Calculated properties

SnPt2ReS8 (Cm)
functional: r2SCAN+rVV10
magnetization M: 0.22 μB per atom

2H-WTe2, -3% equibiaxial strain in (0001)
functional: vdW-DF2
ΔE vs. the undeformed cell: 21.76 meV/atom
average in-plane stress (tensile positive): -4.158 GPa

cubic In4AsN3 (P-43m), +1.5% [111] uniaxial strain
functional: PET-MAD-S 1.6 (machine-learned potential)
V/N: 18.5 Å^3/atom

BeY3PS4 (P-43m), -3% biaxial strain in the (001) plane
functional: PBE0@PBE
calculated Eg: 2.97 eV

monoclinic Re4Se5S3 (Cm)
functional: r2SCAN+D3(BJ)
N(E) within ~0.4 eV of EF: 0.448 states/eV per atom

TaWS4 (P-6m2)
functional: LAK
remark: doubtful: it includes the strain energy of another functional's geometry
E_form: -0.99 eV per atom

GeSSe, sheet, -1.2% uniaxial strain in its plane, at right angles to a shortest lattice vector
functional: CHGNet 0.3.0 (machine-learned potential)
ΔE vs. the undeformed cell: 0.837 meV/atom
uniaxial stress (tension positive): -0.495 N/m

trigonal In4PAsSb2 (P3m1), -2.25% equibiaxial strain in (0001)
functional: RPBE
ΔE vs. the undeformed cell: 9.494 meV/atom
average in-plane stress (tensile positive): -2.062 GPa

cubic CsPbBr3 (Pm-3m), +1.5% biaxial strain in the (001) plane
functional: DFT (LDA)
V/N: 39.8 Å^3/atom
experiment: unstrained CsPbBr3 (Pm-3m): volume 40.45 Å³/atom (diffraction)

hexagonal BN
functional: DFT (LDA)
E_form: -1.51 eV per atom
experiment: formation enthalpy -254 kJ/mol (hexagonal (graphite-like))

orthorhombic LiHS (Pmc2_1), -2% [010] uniaxial strain
functional: HSE06@PBE
calculated Eg: 4.58 eV

hexagonal MnIn2TiO6 (P-6m2), ε = -3% along [11-20], all other strain components zero
functional: DFT (LDA)
magnetization M: 0.34 μB per atom

orthorhombic InBr (Cmcm), ε = +2% along [100], all other strain components zero
functional: DFT (LDA)
calculated Eg: 0.45 eV
experiment: InBr (Cmcm): band gap 2.13 eV (an indirect exciton gap, at 2 K, by wavelength-modulated absorption, on a single crystal)

rock-salt TiC (Fm-3m), at 3 GPa
functional: revTPSS
N(E) within ~0.2 eV of EF: 0.146 states/eV per atom

PbSiC2 (P3m1)
functional: DFT (PBE)
harmonic mean of the directional hole effective masses: 0.316 m_e

LiZn2O3 (C2/c), -0.8% uniaxial strain along [010]
functional: DFT (r2SCAN)
V/N: 9.1 Å^3/atom

α-ZrNBr, +1.6% equibiaxial strain in (001)
functional: PBE+D3(BJ)
remark: doubtful
harmonic mean of the directional hole effective masses: 0.639 m_e

cubic RuAgO3 (Fd-3m)
functional: DFT (LDA)
calculated Eg: 0.00 eV

NbS2F (Amm2)
functional: vdW-DF-cx
E_form: -1.41 eV per atom

hexagonal Hf2Co12P7 (P-6), ferromagnetically ordered
functional: DFT (LDA)
magnetization M: 0.16 μB per atom

PNbSe4 (Cmmm)
functional: DFT (r2SCAN)
total DOS at the Fermi energy: 0.393 states/eV per atom

hexagonal HfN (P6_3/mmc), -3% equibiaxial strain in (0001)
functional: DFT (PBE)
(0001) out-of-plane strain: 1.658 %

orthorhombic Cs2Ni3P2I2 (Fmm2)
functional: DFT (LDA)
calculated smallest direct gap: 1.272 eV

CaAgGaSb2 (P3m1), +1% biaxial strain in the (10-10) plane
functional: SCAN
calculated Eg: 0.00 eV

monoclinic HfGe4SiN8 (C2/m), -2.25% [001] uniaxial strain
functional: DFT (PBEsol)
V/N: 10.2 Å^3/atom

monoclinic Li2Pd2PtSN8 (C2/m)
functional: DFT (PBE)
shortest Pd–X distance (X in the first shell): 2.049 Å
distance from Pd to its farthest first-shell neighbor: 2.090 Å

trigonal Ga3PAs2 (P3m1)
functional: DFT (PBE)
lattice parameter a: 4.005 Å
c lattice constant: 9.810 Å
ρ_calc: 4.751 g/cm^3
average nearest-neighbor distance: 2.433 Å
shortest Ga–X distance (X in the first shell): 2.388 Å
distance from Ga to its farthest first-shell neighbor: 2.486 Å

tetragonal Pb4C3Ge (P-4m2)
functional: PET-OMat-S (machine-learned potential)
V/N: 22.4 Å^3/atom

HfTiAs2Br2, sheet, +4% biaxial strain in its plane
functional: DFT (PBE)
ΔE vs. the undeformed cell: 22.12 meV/atom
average in-plane stress (tensile positive): 2.138 N/m

orthorhombic Al3PAsSb (Imm2)
functional: hybrid DFT (HSE06)
calculated Eg: 1.72 eV

cubic PdNiSi (F-43m)
functional: revPBE
N(E) within ~0.2 eV of EF: 0.618 states/eV per atom
average vF: 6.563 10⁵ m/s

orthorhombic CaAl2HfO6 (Imm2)
functional: AM05
harmonic mean of the directional hole effective masses: 1.148 m_e